crystal; symmetry; system; theory; remark; result; experimental value
tetragonal InAsS4; I-4, #82; -; r²SCAN+rVV10; -; highest principal lattice thermal conductivity (LTC) at 300 K from an r2SCAN phonon BTE calculation 3.37 W/(m·K); -
monoclinic Sc6O5; C2/m, #12; -; linear response in r²SCAN; -; electron-phonon coupling strength 0.74; -
orthorhombic BaLu2O4; Pnma, #62; -; r2SCAN; without LO-TO splitting; highest Γ-point phonon frequency 576 cm^-1; -
monoclinic potassium trifluoromethoxide (KCOF3); P2_1/c, #14; (010) face; r²SCAN+rVV10; -; ionisation energy 7.66 eV; -
hexagonal HfMn6Ge6 (10-11); P6/mmm, #191; -; r2SCAN; -; surface energy per unit area 1.46 J m⁻²; -
Bi4Te3Se3; R3m; -; phonons at Γ and the response to a field (r²SCAN+D4); -; "static dielectric constant used in AMSET 62.6; effective polar phonon energy 18 meV"; -
cubic Ba2HfSnO6; Fm-3m, #225; -; r2SCAN; -; calculated electronic band gap 4.85 eV; -
rhombohedral YMoF6 (01-12); R-3, #148; -; r2SCAN; -; surface energy per unit area 0.68 J m⁻²; -
orthorhombic Si2(CN2)N2; Pba2, #32; -; BSE on r²SCAN; -; "N K-edge XLD 5.85 Mb; BSE core-exciton binding energy of the first N K-edge peak 3.3 eV"; -
filled skutterudite SrFe4Sb12; -; no spin; r2SCAN; -; bulk modulus 92 GPa; SrFe4Sb12 (filled skutterudite, Im-3): bulk modulus 91 GPa (300 K, high-pressure synchrotron powder XRD)
cubic SrPtSi (210); P2_13, #198; -; r2SCAN; -; E_vac − EF 3.52 eV; -
trigonal CoAs2O6; P-31m, #162; -; r2SCAN; -; calculated electronic band gap 1.88 eV; -
Ge5Te6; Pm; (001) surface; r²SCAN+rVV10; -; surface energy per unit area 0.16 J m⁻²; -
orthorhombic Mg2CdS3; Fdd2, #43; -; the Bethe-Salpeter equation (on r²SCAN's bands); -; "BSE-calculated electron–hole binding energy of the lowest-lying spin-singlet exciton 0.212 eV; singlet–triplet exchange splitting of the lowest exciton 25.7 meV; splitting between the lowest singlet and the first non-dark singlet 0.000 meV; energy of the first bright exciton relative to the lowest singlet exciton 0.000 meV"; -
monoclinic Zn2Sn2SbP3; C2, #5; -; r²SCAN+rVV10; -; ΔEf -0.19 eV/atom; -
Ge3Te4; R3m; -; rev-vdW-DF2; -; ΔEf -0.01 eV/atom; -
Y4Ga2O9; P21/c; (001) surface; r2SCAN; -; surface energy per unit area 1.32 J m⁻²; -
Nb8V; I4/mmm; (301) surface; r2SCAN; -; surface energy per unit area 2.19 J m⁻²; -
Sb2Te3; Pnma; -; r²SCAN+rVV10; -; volume 33.7 A^3/atom; Sb2Te3 (R-3m): volume 31.97 Å³/atom (302 K, diffraction)
cubic STO; -; -; r²SCANh; -; volume 11.8 A^3/atom; volume 11.91 Å³/atom (diffraction)
Tb5BiTe5; C2/m; -; r²SCAN+rVV10; -; volume 31.8 A^3/atom; -
β-vanadium(IV) oxide sulfate; -; -; HSE06; -; calculated electronic band gap 3.37 eV; -
orthorhombic ScNiGe; Pnma, #62; -; r2SCAN; -; upshift of the highest-wavenumber Raman line at 1% compressive linear strain 15.6 cm^-1; -
tetragonal ZrTaN2; P4/mmm, #123; -; r2SCAN; -; magnetic moment per atom 0.00 μB/atom; -
ureyite (NaCrSi2O6); -; -; Boltzmann equation in r²SCAN+U; -; "coherence fraction κC/κL at 300 K (r2SCAN+U, BTE) 5.54 %; mean relative phonon linewidth at 300 K (BTE, r2SCAN+U) 1.25 %"; -
tungsten aluminum boride MAB phase; -; -; r²SCAN, intrinsic part, bands filled at 300 K; -; "r2SCAN spin Hall conductivity with spin polarization parallel to the spin current 160 ħ/e S/cm; intrinsic spin Hall conductivity calculated with r²SCAN -233 ħ/e S/cm"; -
rhombohedral BaAl2Sb2O7; R32, #155; -; r2SCAN; -; calculated electronic band gap 3.78 eV; -
orthorhombic La3Mg7In4 (123); Immm, #71; -; r²SCAN+rVV10; -; E_vac − EF 3.77 eV; -
tetragonal RbTl2Sn2; I4/mmm, #139; -; r²SCAN+rVV10, with independent particles; -; "optical constant k of the film at 248 nm 2.32; n_film(248 nm) 0.95"; -
Ga2SiTe; I-42d; -; r2SCAN; -; ΔEf -0.20 eV/atom; -
orthorhombic La2CoO4; Cmce; -; r²SCAN+U; -; "density 6.83 g/cc; decomposition energy (negative if stable) 13 meV atom⁻¹"; -
trigonal HgCdS2; P3m1, #156; temperature: 300; Boltzmann equation in the hybrid HSE06; -; "average lattice thermal conductivity at 300 K from the Boltzmann transport equation (HSE06) 3.29 W/(m·K); lowest directional lattice thermal conductivity at 300 K from the Boltzmann transport equation with HSE06 2.57 W/(m·K); lattice thermal conductivity anisotropy ratio κ_max/κ_min at 300 K (BTE, HSE06) 1.42; average phonon linewidth-to-frequency ratio at 300 K from the Boltzmann transport equation with HSE06 2.90 %; off-diagonal fraction κOD/κL at 300 K from phonon Boltzmann transport at the HSE06 level 3.00 %"; -